Computed values

Formula	Symmetry	Case	Method	Theoretical min. direct gap [eV]	measured
monoclinic Ga<sub>3</sub>Al<sub>2</sub>P<sub>2</sub>Sb<sub>3</sub>(010)	Cm	8.3 Å film	OFR2	1.110	-
RbScS2	-	(11-20) film, about 10 Å thick, with K for the outermost Rb	hybrid DFT (HSE06)	2.712	-
Cs2PtHgBr6	I4/mmm	-	DFT (r2SCAN)	1.276	-
monoclinic GaAlSSe<sub>2</sub>(010)	Cc	5.7 Å film	PBEsol+D3(BJ)	1.690	-
cubic boron monophosphide(110)	-	19.2 Å film	hybrid DFT (HSE06)	2.300	BP (F-43m): smallest direct gap 4.25 eV (film, photo- and electroreflectance)
monoclinic KNaZnO<sub>2</sub>	C2/c	-	r2SCAN+D4	2.435	-
trigonal Cd<sub>3</sub>STe<sub>2</sub>(11-20)	P3m1	11.1 Å film	hybrid DFT (HSE06)	2.009	-
InRhO<sub>3</sub> perovskite(100)	-	5.4 Å film	DFT (r2SCAN)	0.466	-
Al6AsSb5	C2	(100) surface, 12.9 Å film	DFT (r2SCAN)	1.022	-
Cs3RbNa2As2	P3m1	(11-20) surface, 13.5 Å film	MS-B86bl	0.337	-
orthorhombic Na<sub>2</sub>PtTe<sub>2</sub>(010)	Cmc2<sub>1</sub>	11.4 Å film	DFT (r2SCAN)	0.945	-
monoclinic In<sub>4</sub>S<sub>2</sub>Se<sub>3</sub>Te	Pm	two-dimensional (2D) nanosheet, 1 layer	HSE06+D3	1.361	-
tetragonal InAl<sub>4</sub>PSb<sub>4</sub>(100)	I-4	14.4 Å film	hybrid DFT (HSE06)	1.070	-
cubic Fr<sub>2</sub>NiCl<sub>6</sub>(110)	Fm-3m	3.6 Å film	HISS+SOC	2.813	-
CeSiO4	I41/amd	(110) surface, 4.9 Å film	DFT (PBEsol)	1.528	-
monoclinic Ga<sub>3</sub>NAsSb(010)	Cm	3.8 Å film	hybrid DFT (HSE06)	2.519	-
orthorhombic NaCa<sub>3</sub>Bi<sub>2</sub>H(010)	Immm	9.4 Å film	HISS+SOC	0.797	-
rhombohedral KCd<sub>2</sub>Zn<sub>2</sub>As<sub>3</sub>(11-20)	R-3m	4.2 Å film	HSE12	2.157	-
monoclinic CsBeCl<sub>3</sub>(110)	C2/m	14.0 Å film	DFT (PBEsol)	5.497	-
trigonal CsNa<sub>5</sub>Bi<sub>2</sub>(11-20)	P3m1	5.4 Å film	N12-SX	0.488	-
monoclinic SnTeS<sub>4</sub>	P2/m	-	HSE12s	1.615	-
ScInS2	-	(11-20) film, about 7 Å thick (on the ordered crystal's own axes), with O for the outermost S	hybrid DFT (HSE06)	2.135	-
AlN	P42/mnm	(110) surface, 16.8 Å film	hybrid DFT (HSE06)	3.809	AlN (F-43m): smallest direct gap 5.93 eV (film, spectroscopic ellipsometry)
hexagonal Ga<sub>2</sub>TeSe	P6<sub>3</sub>mc	two-dimensional (2D) nanosheet, 1 layer	GW (G₀W₀@r2SCAN)	2.826	GaTe0.5Se0.5 (alloy, monoclinic, C2/m): band gap 1.8 eV (nanostructure, photoluminescence)